With r²SCAN, we obtain for tetragonal TaNbMo8 (P4/m, #83) (under biaxial strain of -1% in the (100) plane) a cell parameter along the c axis of 3.143 Å, a crystal density of 10.86 g/cm3, an avg. NN distance rNN of 2.714 Å, a d_min(Ta–first shell) of 2.750 Å, a largest Ta–ligand distance in the first coordination shell of 2.780 Å and a strain component in the direction normal to (100) of 0.908 %.
With r²SCAN, we obtain for orthorhombic SrCa3V2O8 (Amm2, #38) a net spin moment of 0.14 Bohr magnetons per atom.
Calculations on cubic SrCu4Sn (F-43m, #216) with HSE (remark: doubtful: it includes the strain energy of another functional's geometry) yield a formation energy per atom of -0.15 eV per atom.
With GGA-PBEsol, we obtain for orthorhombic Co9Cu5 (Amm2, #38) (under biaxial strain of +3.6% in the (001) plane) a unit-cell parameter a of 4.162 Å, a cell parameter along the b axis of 17.82 Å, a cell parameter along the c axis of 4.208 Å, a crystal density of 9.025 g/cm3, an avg. NN distance rNN of 2.438 Å and a d_min(Cu–first shell) of 2.439 Å.
With SCAN+rVV10, we obtain for tetragonal BaSr2Bi2O6 (I4/mmm, #139) (remark: doubtful: it includes the strain energy of another functional's geometry) a formation energy per atom of -2.17 eV per atom.
With r²SCAN, we obtain for monoclinic SiGeO4 (P2_1/c, #14) a ⟨dNN⟩ (Si site, 6-fold coordination) of 1.793 Å.
With optB88-vdW, we obtain for Li2Al2GeO6 (C2/m) (remark: doubtful: it includes the strain energy of another functional's geometry) a formation energy per atom of -2.75 eV per atom.
Calculations on orthorhombic La4PtCu2Pd (Pmm2, #25) with OFR2 (remark: doubtful: it includes the strain energy of another functional's geometry) yield a formation energy per atom of -0.59 eV per atom.
With r²SCAN, we obtain for CdSiAsP (I212121) an average volume per atom of 22.6 Å^3/atom.
With PET-OMat-S (machine-learned potential), we obtain for orthorhombic Co2AgNi2Al5 (Amm2, #38) a formation energy per atom of -0.46 eV per atom.
Calculations on monoclinic FeCr2Te4 (C2/m, #12) with r²SCAN (remark: doubtful: it includes the strain energy of another functional's geometry) yield a formation energy per atom of -0.22 eV per atom.
Calculations on orthorhombic Pd4AuCuSn2 (Pmmm, #47) with PET-OMat-S (machine-learned potential) yield an average volume per atom of 16.6 Å^3/atom.
With r²SCAN, we obtain for trigonal V2Cr4C3N3 (P3m1, #156) a c33 of 873.5 GPa, a c44 of 251.8 GPa, a polycrystalline Poisson's ratio ν (Hill average) of 0.220, an aggregate compressional wave velocity VP of 10.26 km/s, a transverse wave speed cT in a polycrystalline solid of 6.150 km/s and a Debye temperature derived from elastic moduli of 1001 K.
Calculations on monoclinic CoNiAl2 (P2_1/m, #11) with HSE yield an average volume per atom of 12.0 Å^3/atom.
In experiments on CaTiO3 (Pnma), the volume is 11.17 Å³/atom (diffraction). With HSE, we obtain for tetragonal CaTiO3 (P4/mbm, #127) an average volume per atom of 11.2 Å^3/atom.
Calculations on monoclinic SrCaLa2Ag2S6 (Pm, #6) with r2SCAN0 yield a theoretical E_gap of 3.12 eV.
With MS-B86bl, we obtain for trigonal RbCuAlF6 (P312, #149) an average volume per atom of 16.6 Å^3/atom.
Calculations on rhombohedral LaOF (R-3m) with vdW-DF3-opt2 yield a theoretical minimum vertical band gap of 4.264 eV.
Calculations on BaZnO2 (P3121) with GGA-PBEsol yield a formation energy per atom of -2.13 eV per atom.
Calculations on orthorhombic Ba2CdSe3 (Pnma, #62) with GGA-PBEsol yield a formation energy per atom of -1.60 eV per atom.
Calculations on rhombohedral Mg2GdNi9 (R-3m, #166) with PBEsol+U+SOC yield a density of electronic states g(E) within roughly 0.4 eV on either side of the Fermi level of 1.078 states/eV per atom, a largest single-site spin moment (m_max) of 6.845 μ_B and a magnitude of the largest atomic orbital magnetic moment of 0.014 μ_B.
Calculations on tetragonal Hf4MoC2N3 (I4mm, #107) with OFR2 yield an average volume per atom of 11.4 Å^3/atom.
Calculations on tetragonal HfZrTiSiS8 (I-4, #82) with AM05 (remark: doubtful: it includes the strain energy of another functional's geometry) yield a formation energy per atom of -1.05 eV per atom.
With r2SCAN+rVV10, we obtain for hexagonal Y3Rh2AuIn3 (P-62m, #189) a density of electronic states g(E) within roughly 0.2 eV on either side of the Fermi level of 0.603 states/eV per atom.